Calculated properties

Si11GeN16 (space group P1, No. 1), +2% strain applied along the [001] axis | r²SCAN | lattice constant a: 5.625 Å | unit-cell edge length b: 7.786 Å | c: 7.938 Å | density: 3.360 g/cm³ | avg. NN distance r_NN: 1.734 Å | distance from nitrogen to the closest atom in its first coordination shell: 1.717 Å
Sr2ZrRuO6 (space group C2/m, No. 12), +2% strain applied along the [100] axis | PBE | lattice constant a: 10.09 Å | unit-cell edge length b: 5.690 Å | c: 5.778 Å | density: 5.758 g/cm³ | avg. NN distance r_NN: 2.126 Å | distance from oxygen to the closest atom in its first coordination shell: 2.001 Å
Sc2Bi2As3I3 (space group C2/m, No. 12) | PBE+D3(BJ) | lattice constant a: 19.34 Å | unit-cell edge length b: 3.990 Å | c: 7.560 Å | density: 6.366 g/cm³ | avg. NN distance r_NN: 2.799 Å | β (conventional cell): 95.25 degrees
ZrTi3O8 (space group Pmmm) | PBEsol | lattice constant a: 3.027 Å | unit-cell edge length b: 6.580 Å | c: 6.602 Å | density: 4.582 g/cm³ | avg. NN distance r_NN: 1.964 Å
TaVO5 (space group P2/m) | PBEsol | lattice constant a: 3.803 Å | unit-cell edge length b: 3.606 Å | c: 12.46 Å | density: 6.112 g/cm³ | avg. NN distance r_NN: 1.816 Å | β (conventional cell): 97.30 degrees
BaSrTi2O6 (space group Fm-3m, No. 225) | LDA | lattice constant a: 7.792 Å | density: 5.849 g/cm³ | avg. NN distance r_NN: 2.110 Å
MnTaF6 (space group P42/mcm, No. 132) | PBE+U | lattice constant a: 4.966 Å | c: 8.492 Å
antifluorite K2O (space group Fm-3m, No. 225), -1.6% strain applied along the [111] axis | PBEsol | lattice constant a: 6.339 Å | density: 2.457 g/cm³ | avg. NN distance r_NN: 2.710 Å | distance from oxygen to the closest atom in its first coordination shell: 2.710 Å | longest O–neighbour distance in the first coordination sphere: 2.756 Å | average transverse strain: 0.598 % [measured: unstrained K2O (CaF2 type, Fm-3m): density 2.32 g/cm³; unstrained K2O (fluorite, Fm-3m): a = 6.44 Å (X-ray diffraction)]
Tl2SnSe3 (space group P-1, No. 2) | PBEsol | lattice constant a: 6.453 Å | unit-cell edge length b: 7.136 Å | c: 7.952 Å | density: 7.271 g/cm³ | avg. NN distance r_NN: 2.729 Å [measured: Tl2SnSe3 (orthorhombic, Pnma): density 7.2 g/cm³ (calculated from X-ray cell)]
ZrMoC2 (space group R-3m, No. 166) | PBE | lattice constant a: 3.189 Å | c: 15.67 Å | density: 7.626 g/cm³ | avg. NN distance r_NN: 2.235 Å | distance from zirconium to the closest atom in its first coordination shell: 2.303 Å | longest Zr–neighbour distance in the first coordination sphere: 2.303 Å
Fe2CoPt3Ni2 (space group Pmm2, No. 25), ε_biax = +1.5% in the (001) plane | PBEsol | lattice constant a: 3.763 Å | unit-cell edge length b: 3.776 Å | c: 7.179 Å | density: 14.22 g/cm³ | avg. NN distance r_NN: 2.581 Å | distance from platinum to the closest atom in its first coordination shell: 2.567 Å
Ge4S2SeTe (space group Pm), Pm order with 67% unlike pairs | rev-vdW-DF2 | lattice constant a: 4.422 Å | unit-cell edge length b: 3.875 Å | c: 10.95 Å | density: 4.966 g/cm³ | avg. NN distance r_NN: 2.507 Å
KC (space group Immm, No. 71) | PBEsol (remark: doubtful) | lattice constant a: 4.674 Å
AgBiO2 (space group P4mm, No. 99), at 1.5 gigapascals | PBEsol | lattice constant a: 4.033 Å | density: 9.957 g/cm³ | avg. NN distance r_NN: 2.275 Å | distance from silver to the closest atom in its first coordination shell: 2.306 Å | longest Ag–neighbour distance in the first coordination sphere: 2.306 Å | volume change: -2.528 %
Sb2S3 (space group Pnma), -1.5% uniaxial strain along [010] | PBE+D3(BJ) | lattice constant a: 11.22 Å | unit-cell edge length b: 3.788 Å | c: 10.99 Å | density: 4.827 g/cm³ | avg. NN distance r_NN: 2.540 Å | distance from sulfur to the closest atom in its first coordination shell: 2.503 Å [measured: Sb2S3 (Pnma): a = 11.334 Å (powder XRD, on the paper's own axes); unstrained Sb2S3 (stibnite, Pnma): density 4.65 g/cm³]
Ge2Si (space group C2/m, No. 12), ε_biax = -0.5% in the (001) plane | PBEsol | lattice constant a: 13.05 Å | unit-cell edge length b: 3.946 Å | c: 5.604 Å | density: 4.405 g/cm³ | avg. NN distance r_NN: 2.384 Å | distance from silicon to the closest atom in its first coordination shell: 2.342 Å